DFT results

r2SCAN+SOC gives the (112̄0) surface plane of Nb₃V₄Sn₂ (No. 164) (4.5 Å film) a work function of 4.16 eV.
optB86b-vdW gives HfZrNb2Sn2 (Fmm2) a density of states within about 0.4 eV of the Fermi level of 0.613 states/eV per atom.
r²SCAN predicts that MgZn3Se2S2 (Cmm2) has a volume of 21.8 Å³/atom.
HSE06 gives the point defect Li_Sn in rock-salt tin telluride (1 in 16) a theoretical gap between filled and empty levels of 0.000 eV.
r²SCAN predicts that the (112̄0) surface plane of SrCoNi₂ (No. 166) (6.0 Å film) has a density of states within about 0.2 eV of the Fermi level of 0.866 states/eV per atom, a spin polarisation near the Fermi level of -51.93 % and a largest spin moment on one atom of 2.058 μB.
LDA predicts that Y3N2 (R-3m) has a density of states within about 0.4 eV of the Fermi level of 0.612 states/eV per atom.
HSE06 gives a neutral Ni vacancy in Hf4NiAl (P4/mcc) (24-atom cell, from the pure elements) (remark: doubtful: it includes the strain energy of another functional's geometry) a formation energy of 2.19 eV.
Experimentally, Ge3N4 (Fd-3m) has a = 8.213 Å (powder, X-ray diffraction) and a density of 6.57 g/cm³ (γ, spinel). r²SCAN predicts that cubic spinel germanium nitride has a lattice constant a of 8.224 Å, a density of 6.542 g/cm³, a mean distance to the nearest neighbour of 1.923 Å and a mean distance from Ge to its 4 nearest neighbours of 1.960 Å.
r²SCAN gives the (110) surface plane of RhNi₄Al₅ (No. 123) (8.2 Å film) a density of states within about 0.2 eV of the Fermi level of 0.511 states/eV per atom.
r²SCAN gives the point defect Cd_Ag in BaScAgS₂Se (No. 63) (1 in 6) (remark: doubtful) a substitution energy of 0.43 eV.
HSE06 predicts that the (110) surface of Y3CuO6 (P-1) (11.5 Å film) has a theoretical band gap of 2.27 eV.
r²SCAN predicts that the point defect In_Ga in GaAl₃N₄ (No. 4) (1 in 4) has a lattice constant a of 5.449 Å, a lattice constant b of 5.069 Å, a lattice constant c of 6.292 Å, a mean distance from the doped site to its 4 nearest neighbours of 2.113 Å and a change in volume per atom of 2.049 %.
HSE06 predicts that the (010) surface of AuAg3 (C2/m) (7.2 Å film) has a theoretical band gap of 0.00 eV.
r²SCAN gives the point defect Na_Ti in B11 TiAu (No. 129) (12.5% Na) a lattice constant a of 3.388 Å, a lattice constant c of 6.003 Å, a mean distance from the doped site to its 14 nearest neighbours of 3.038 Å and a change in volume per atom of 2.342 %.
PBEsol gives a (100) surface slab of CaMg₂Cu₄ (about 13 Å thick (on the ordered crystal's own axes), with Co for the outermost Cu) a net magnetic moment of 0.22 μB/atom.
PBEsol predicts that the (101̄0) surface plane of Ti₆PtGe₂ (No. 189) (12.4 Å film) has a work function of 4.14 eV.
PET-OMat-S (machine-learned potential) gives the point defect Cr_Nb in NbPt₂ (No. 71) (1 in 9) a substitution energy of 1.36 eV.
rVV10 gives an isolated sheet of CaS₂C₂O₆F₆ (No. 148) (1 layer) (remark: doubtful) a hole mass (harmonic mean over directions) of 3.562 m_e.
HSE12 gives the (101̄0) surface plane of BaLa₂Se₃ (No. 164) (11.3 Å film) a theoretical band gap of 0.00 eV.
As measured, Ir (fcc (A1), Fm-3m) has a work function of 5.4 eV. r2SCAN+SOC gives the (0001) surface plane of iridium (No. 194) (4.4 Å film) a work function of 5.46 eV.
r²SCAN gives the point defect v_Ge⁰ in TiNi₆Ge (No. 123) (32-atom cell) a density of states within about 0.4 eV of the Fermi level of 0.791 states/eV per atom.
r²SCAN predicts that the point defect v_O⁰ (site 6 of 8) in CaLa₃Ti₄O₁₂ (No. 6) (40-atom cell) has a density of states within about 0.4 eV of the Fermi level of 0.408 states/eV per atom.
PBEsol predicts that the (101̄1) surface plane of Li₂SrAg₂P₂ (No. 166) (7.4 Å film) has an electron affinity of 3.17 eV.
PBEsol predicts that Al substituting for W in W2B (I4/mcm) (1 in 16) has a density of states within about 0.4 eV of the Fermi level of 0.478 states/eV per atom.